{"formula": "AlGaS3", "sg": "Pmm2", "xc": "r2SCAN meta-GGA", "hole eff. mass (directional harmonic avg.) [mₑ]": 1.063}
{"formula": "Co4Pd3Ni3", "sg": "P3m1", "case": "+2% uniaxial strain along [11-20], other dimensions held", "xc": "HSE06 hybrid DFT", "calculated VBM–CBM gap [eV]": 0.0}
{"formula": "Ti3PbO (titanium lead oxide)", "sg": "Pm-3m, no. 221", "xc": "GGA-PBEsol", "mean atomic volume [A^3/atom]": 15}
{"formula": "Gd3Cd7 intermetallic", "sg": "Cmmm, no. 65", "xc": "HSE06 hybrid DFT", "density of states within about 0.2 eV of the Fermi energy [states/eV per atom]": 0.414, "spin polarization near EF [%]": 0.07, "maximum local spin moment [μ_B]": 7.364}
{"formula": "BiOI", "case": "sheet", "xc": "SCAN", "calculated VBM–CBM gap [eV]": 1.8}
{"formula": "Ni2CrS4 (nickel chromium sulfide)", "sg": "I-42m, no. 121", "xc": "TM", "remark": "doubtful: it includes the strain energy of another functional's geometry", "formation energy per atom [eV atom⁻¹]": -0.5}
{"formula": "NbHfB2", "sg": "Amm2", "xc": "GGA-PBEsol", "formation energy per atom [eV atom⁻¹]": -0.8}
{"formula": "NaAlS2 (sodium aluminum sulfide)", "sg": "P-3m1, no. 164", "xc": "mTASK", "electron effective mass m* [mₑ]": 0.44}
{"formula": "CClF3", "sg": "Cmc21", "case": "at 4 GPa", "xc": "MACE-MPA-0+D3(BJ) (machine-learned potential)", "remark": "without LO-TO splitting", "ω_max(Γ) [cm^-1]": 1066}
{"formula": "Hg6S4SeTe", "sg": "P3m1, no. 156", "case": "-1% uniaxial strain along [11-20]", "xc": "Stillinger-Weber (force field)", "mean atomic volume [A^3/atom]": 27}
{"formula": "AlB2-type chromium diboride", "xc": "GGA-PBEsol", "density of states within about 0.2 eV of the Fermi energy [states/eV per atom]": 0.850, "average band velocity magnitude at EF [10⁵ m/s]": 2.663, "spin polarization near EF [%]": 57.52, "maximum local spin moment [μ_B]": 0.630, "experimental value": "ordered moment 0.5 μB (hexagonal C32 (AlB2-type), single crystal, for Cr, neutron scattering)"}
{"formula": "C6H5ClN2", "sg": "P-1", "xc": "DSH", "calculated smallest valence-to-conduction band gap at the same k-point [eV]": 5.348}
{"formula": "FeSe2I", "sg": "C2/m, no. 12", "xc": "GGA-PBEsol", "density of states within about 0.4 eV of the Fermi energy [states/eV per atom]": 0.911, "maximum local spin moment [μ_B]": 0.722}
{"formula": "CrPd9Au2", "sg": "I4/mmm", "xc": "r2SCAN meta-GGA", "remark": "doubtful", "magnetization M [Bohr magnetons per atom]": 0.3}
{"formula": "HfH2S2", "sg": "C2/m", "xc": "r2SCAN+D3(BJ)", "mean atomic volume [A^3/atom]": 19}
{"formula": "Ag3P11 (silver phosphide)", "sg": "Cm, no. 8", "case": "-4.5% biaxial strain in the (001) plane", "xc": "r2SCAN meta-GGA", "electron effective mass m* [mₑ]": 0.45}
{"formula": "KBrCl6", "sg": "C2/m, no. 12", "case": "+1.5% shear strain between [100] and [010]", "xc": "PET-MAD-S 1.6 (machine-learned potential)", "energy relative to the unstrained structure [meV atom⁻¹]": 0.078, "τ [GPa]": 0.048}
{"formula": "ZrHg2Sb", "sg": "I-4m2", "xc": "HSE06 hybrid DFT", "mean atomic volume [A^3/atom]": 22}
{"formula": "VPt2SSe5", "sg": "P3m1, no. 156", "case": "on the lattice of TaPt2SSe5", "xc": "HSE06 hybrid DFT", "magnetization M [Bohr magnetons per atom]": 0.1}
{"formula": "WC-type zirconium monotelluride", "case": "+3% uniaxial strain along [1-100]", "xc": "PET-MAD-S 1.6 (machine-learned potential)", "mean atomic volume [A^3/atom]": 25, "experimental value": "unstrained ZrTe (P-6m2): volume 23.68 Å³/atom (diffraction)"}
{"formula": "InGa7Se7S", "sg": "P3m1", "case": "at 6 GPa", "xc": "r2SCAN+D3(BJ)", "unit-cell parameter a [Å]": 3.654, "unit cell dimension c [Å]": 30.15, "density [g/cm³]": 5.657, "average nearest-neighbor distance ⟨dNN⟩ [Å]": 2.407, "shortest Ga–neighbor distance in the first coordination shell [Å]": 2.332, "largest Ga–ligand distance in the first coordination shell [Å]": 2.542}
{"formula": "TiPd3 intermetallic", "sg": "I4/mmm, no. 139", "xc": "GGA-PBEsol", "formation energy per atom [eV atom⁻¹]": -0.6, "experimental value": "TiPd3 (P63/mmc): formation enthalpy -260 kJ/mol, or -0.674 eV per atom"}
{"formula": "spinel cadmium aluminate", "case": "at 4 GPa", "xc": "CHGNet 0.3.0 (machine-learned potential)", "mean atomic volume [A^3/atom]": 11}
{"formula": "Al3BN4", "sg": "Imm2, no. 44", "xc": "SCAN", "electron effective mass m* [mₑ]": 0.44}